Calculated properties

| Crystal | Symmetry | measured | Functional | Atomic volume [Å³/atom] |
|---|---|---|---|---|
| V4CoC4 | I4/mmm, tetragonal | - | r2SCAN meta-GGA | 9.3 |
| ZrAs2O5 | P21/c | - | r2SCAN+rVV10 | 14.3 |
| MoN | P-43m | MoN (P63mc): volume = 10.01 Å³/atom (diffraction) | r2SCAN meta-GGA | 10.2 |
| CuAl2O4 | I-4, tetragonal | CuAl2O4 (Fd-3m): volume = 9.33 Å³/atom (diffraction) | r2SCAN+U | 11.9 |
| HfTaMoSe6 | P6_3/m, hexagonal | - | r2SCAN+rVV10 | 22.8 |
| AlWO2Cl4 | C2/m, monoclinic | - | r2SCAN meta-GGA | 19.7 |
| ZrMnFe | P3m1, trigonal | - | r2SCAN meta-GGA | 15.6 |
| NbMo6S8 | R-3, rhombohedral | - | r2SCAN meta-GGA | 17.3 |